Calculated properties

crystal & space group & system & experiment & theory & remark & result \\
\hline
L12-ordered Pd3Ni & - & - & - & PBE & - & N(E) within ~0.2 eV of E_F 1.811 states/eV per atom; Fermi-surface average of v_F 2.525 10⁵ m/s; spin polarization P close to the Fermi level -55.34 %; VRH shear modulus G 56.52 GPa; Young's modulus (Voigt–Reuss–Hill average) 152.6 GPa; elastic stiffness c11 214.8 GPa \\
hafnium carbide & No. 194 & NiAs-type starting geometry & - & LDA & - & N(E) within ~0.2 eV of E_F 0.231 states/eV per atom; Fermi-surface average of v_F 4.801 10⁵ m/s \\
In2Sn5 & C2/m & +2% uniaxial strain along [100], other dimensions held & - & PBE & - & N(E) within ~0.2 eV of E_F 0.518 states/eV per atom \\
marcasite iron ditelluride & No. 58 & - & - & LDA & - & N(E) within ~0.2 eV of E_F 0.118 states/eV per atom \\
NbTiBa2O6 & No. 225 & - & - & LDA & - & N(E) within ~0.2 eV of E_F 0.203 states/eV per atom \\
V2Hf2Si3Ge & No. 6 & - & - & PBE & - & N(E) within ~0.2 eV of E_F 0.677 states/eV per atom \\
AgNiAsCl & R3m & - & - & PBEsol & - & N(E) within ~0.2 eV of E_F 0.659 states/eV per atom; Fermi-surface average of v_F 2.813 10⁵ m/s \\
PdCo & No. 164 & - & PdCo (alloy, Fm-3m): ordered moment = 2 μB (for Co, neutron diffuse scattering) & LAK & - & N(E) within ~0.2 eV of E_F 0.704 states/eV per atom; Fermi-surface average of v_F 4.216 10⁵ m/s; spin polarization P close to the Fermi level -66.23 %; maximum site-projected spin moment 2.115 μ_B \\
NbGaO2Se2 & No. 65 & - & - & PBE & doubtful & N(E) within ~0.2 eV of E_F 0.110 states/eV per atom \\
Cr & Im-3m & - & - & r2SCAN & doubtful & N(E) within ~0.2 eV of E_F 0.584 states/eV per atom; Fermi-surface average of v_F 5.571 10⁵ m/s \\
MoW & No. 166 & - & - & PBEsol & - & N(E) within ~0.2 eV of E_F 0.754 states/eV per atom; Fermi-surface average of v_F 6.861 10⁵ m/s \\
hcp Mg & P63/mmc & -2.4% biaxial strain in the (11-20) plane & - & PBEsol & - & N(E) within ~0.2 eV of E_F 0.381 states/eV per atom; Fermi-surface average of v_F 9.767 10⁵ m/s; average in-plane stress (σ_xx + σ_yy)/2 (tensile > 0) -1.629 GPa \\
ReSTe & P-6m2 & at 4 GPa & - & PBE+D3(BJ) & - & N(E) within ~0.2 eV of E_F 0.847 states/eV per atom \\
NbPI & P-6m2 & +1% biaxial strain in the (0001) plane & - & LDA & - & N(E) within ~0.2 eV of E_F 1.059 states/eV per atom \\
TiNbAlC & P-6m2 & - & - & optB88-vdW & - & N(E) within ~0.2 eV of E_F 0.349 states/eV per atom \\
Cu2NiIr & No. 8 & - & - & r2SCAN & - & N(E) within ~0.2 eV of E_F 1.010 states/eV per atom; Fermi-surface average of v_F 2.508 10⁵ m/s \\
TlCuPb2O5 & No. 123 & - & - & PBE & - & N(E) within ~0.2 eV of E_F 0.428 states/eV per atom \\
2H-silver & - & (0001) in-plane biaxial strain of +3%, no out-of-plane cell relaxation & - & PBE+D3(BJ) & - & N(E) within ~0.2 eV of E_F 0.294 states/eV per atom; Fermi-surface average of v_F 13.01 10⁵ m/s; average in-plane stress (σ_xx + σ_yy)/2 (tensile > 0) 6.271 GPa \\
rutile-type tungsten dioxide & - & - & - & PBEsol & - & N(E) within ~0.2 eV of E_F 0.252 states/eV per atom \\
Al4Sr & No. 139 & (110)-plane biaxial strain: +3% & - & revPBE & - & N(E) within ~0.2 eV of E_F 0.293 states/eV per atom \\
InCd & No. 59 & (001)-plane biaxial strain: -4.5% & - & PBEsol & - & N(E) within ~0.2 eV of E_F 0.412 states/eV per atom; average in-plane stress (σ_xx + σ_yy)/2 (tensile > 0) -0.995 GPa \\
TiGeSi & No. 43 & - & - & r2SCAN & - & N(E) within ~0.2 eV of E_F 0.341 states/eV per atom \\
PdPtCo2 & No. 65 & under uniaxial strain of +2% in the [001] direction & - & PBE & - & N(E) within ~0.2 eV of E_F 1.266 states/eV per atom; Fermi-surface average of v_F 2.953 10⁵ m/s; spin polarization P close to the Fermi level -71.52 %; maximum site-projected spin moment 1.917 μ_B; uniaxial stress (tension positive) 5.271 GPa \\
BiInAuNi3 & No. 156 & - & - & PBE & - & N(E) within ~0.2 eV of E_F 0.430 states/eV per atom \\